crystal  space group  system  experiment  theory  remark  result
lead titanate (PbTiO3)  No. 221  on the lattice of PbHfO3  -  DFT-PBE  -  computed energy gap 1.60 eV
Al4N3As  No. 156  -  -  PET-OMat-S (machine-learned potential)  -  enthalpy of formation -0.94 eV per atom
Ti2Ag  No. 139  +1% biaxial strain in the (001) plane  -  DFT-PBE  -  density of states within about 0.2 eV of the Fermi energy 0.628 states/eV per atom; average band velocity magnitude at EF 3.579 10⁵ m/s
ordered AlSe0.5S0.5  No. 31  +0.5% uniaxial strain along [001]  -  HSE06@PBE  -  computed lowest direct band-gap energy E_dir 2.461 eV
Zr3Nb2O10  C2/m  -  -  MACE-MPA-0 (machine-learned potential)  -  shear modulus (VRH average) 85.27 GPa; E_VRH 229.7 GPa; Poisson's ratio νH in the Hill approximation 0.347; vL (polycrystal) 7.663 km s⁻¹; transverse sound velocity vt of the polycrystalline aggregate 3.711 km s⁻¹; θD from elastic constants 557.0 K
Rh3Ge2Se2  R-3m  -  -  SevenNet-l3i5 (machine-learned potential)  without LO-TO splitting  top zone-centre optical mode 278 cm⁻¹
InSb  P63/mmc  -  InSb (F-43m): formation enthalpy -30.5 kJ/mol (298.15 K)  DFT-PBEsol  -  enthalpy of formation 0.03 eV per atom
ordered Sn0.5Ge0.25Si0.25  No. 25  -1.5% uniaxial strain along [100]  -  DFT-PBEsol  -  computed energy gap 0.00 eV
TaNO  No. 12  -  -  DFT-PBEsol  -  shortest Ta–neighbor distance in the first coordination shell 1.903 Å; maximum first-shell bond length around tantalum 2.320 Å
magnesium silicon arsenide (MgSiAs2)  No. 166  +1% biaxial strain in the (0001) plane  -  DFT-PBEsol  -  volume 18.9 A^3/atom
ScPb2SbO6  No. 44  -  -  DFT-PBE  -  maximum first-shell bond length around antimony 2.026 Å
GeSi3  P-4m2  -3% biaxial strain in the (001) plane  -  GFN1-xTB (tight binding)  -  volume 21.8 A^3/atom
In5N3As2  No. 119  -  -  PET-OMat-S (machine-learned potential)  -  shear modulus (VRH average) 27.61 GPa; E_VRH 74.23 GPa; elastic stiffness constant C11 124.3 GPa; elastic stiffness constant C12 50.10 GPa; elastic stiffness constant C13 68.48 GPa; elastic stiffness constant C33 93.99 GPa
LaHg2  No. 191  -3% biaxial strain in the (0001) plane  -  DFT-r2SCAN  -  density of states within about 0.2 eV of the Fermi energy 0.727 states/eV per atom; average band velocity magnitude at EF 4.489 10⁵ m/s; E(ε) − E(0) 18.48 meV/atom; average of the two in-plane principal stresses (tension taken as positive) -3.684 GPa
AuTe2I  No. 51  -3% biaxial strain in the (010) plane  -  DFT-r2SCAN  doubtful  density of states within about 0.2 eV of the Fermi energy 0.107 states/eV per atom
ordered Cs0.5Rb0.5CdF3  No. 225  -  -  PET-OMat-S (machine-learned potential)  -  volume 18.6 A^3/atom
Pd3NiGe2Si2  Pm  +1% biaxial strain in the (001) plane  -  MACE-MPA-0 (machine-learned potential)  -  E(ε) − E(0) 1.579 meV/atom; average of the two in-plane principal stresses (tension taken as positive) 1.680 GPa
RhF3  R-3c  -  volume 11.64 Å³/atom (diffraction)  RPBE  -  volume 12.8 A^3/atom
Al4N3F3  No. 5  +2% biaxial strain in the (001) plane, other dimensions held  -  PET-OMAD-S+D3(BJ) (machine-learned potential)  -  E(ε) − E(0) 9.308 meV/atom; average of the two in-plane principal stresses (tension taken as positive) 7.331 GPa
BaReO3  No. 186  +2% biaxial strain in the (0001) plane, other dimensions held  -  DFT-PBEsol  -  density of states within about 0.2 eV of the Fermi energy 0.488 states/eV per atom; E(ε) − E(0) 4.952 meV/atom; average of the two in-plane principal stresses (tension taken as positive) 2.727 GPa
HfCo3Si4  No. 6  -  -  DFT (LDA)  -  mean Co-site bond distance (CN = 7) 2.385 Å
silver aluminate (AgAlO2)  No. 33  at 8 GPa  -  r2SCAN+rVV10  doubtful: it includes the strain energy of another functional's geometry  enthalpy relative to the I4mm phase -795.8 meV/atom
Cu2AuIn  No. 216  -  -  PET-MAD-S 1.6 (machine-learned potential)  -  elastic stiffness constant C11 102.5 GPa; elastic stiffness constant C12 113.1 GPa; elastic stiffness constant C44 25.51 GPa
Sc4CdPb  P-6m2  +2% uniaxial strain along [1-100]  -  DFT (LDA)  -  density of states within about 0.2 eV of the Fermi energy 1.403 states/eV per atom
Zr7NiSi8  Pm  -  -  MACE-MPA-0 (machine-learned potential)  -  minimum optical phonon frequency ω_min at the Γ point (imaginary modes negative) 65.27 cm⁻¹
NbCo2Al  P4/mmm  -  -  SevenNet-l3i5 (machine-learned potential)  -  enthalpy of formation -0.34 eV per atom
ZrVSi2  No. 166  -  -  DFT-PBE  -  c-axis resistivity scaling figure of merit (ρ0λ) 14.91 10⁻¹⁶ Ω m²
CoCuAl5  Cm  -1% biaxial strain in the (010) plane  -  DFT-PBEsol  -  volume 13.9 A^3/atom
zinc-blende cadmium selenide  -  -  CdSe (P63mc): volume 28.05 Å³/atom (diffraction)  DFT-PBE  -  volume 29.8 A^3/atom
tin(IV) bromide (SnBr4)  No. 14  at 2 GPa  SnBr4 (P21/c) at ambient pressure: volume 38.96 Å³/atom (diffraction)  PET-OMAD-S+D3(BJ) (machine-learned potential)  -  volume 28.6 A^3/atom
cubic chromium nitride  -  -  ordered moment 2.4 μB (for Cr, in the orthorhombic phase below the Néel point, by neutron diffraction); CrN (Fm-3m): Poisson's ratio 0.22 (film)  RPBE  not the ground state  elastic stiffness constant C12 121.6 GPa; elastic stiffness constant C44 108.6 GPa; highest spin moment of any atom 2.637 μ_B; Poisson's ratio νH in the Hill approximation 0.264; vL (polycrystal) 7.802 km s⁻¹; transverse sound velocity vt of the polycrystalline aggregate 4.419 km s⁻¹
B1 cadmium oxide  -  -0.8% uniaxial strain along [110]  -  PET-OMat-S (machine-learned potential)  -  minimum optical phonon frequency ω_min at the Γ point (imaginary modes negative) 222.5 cm⁻¹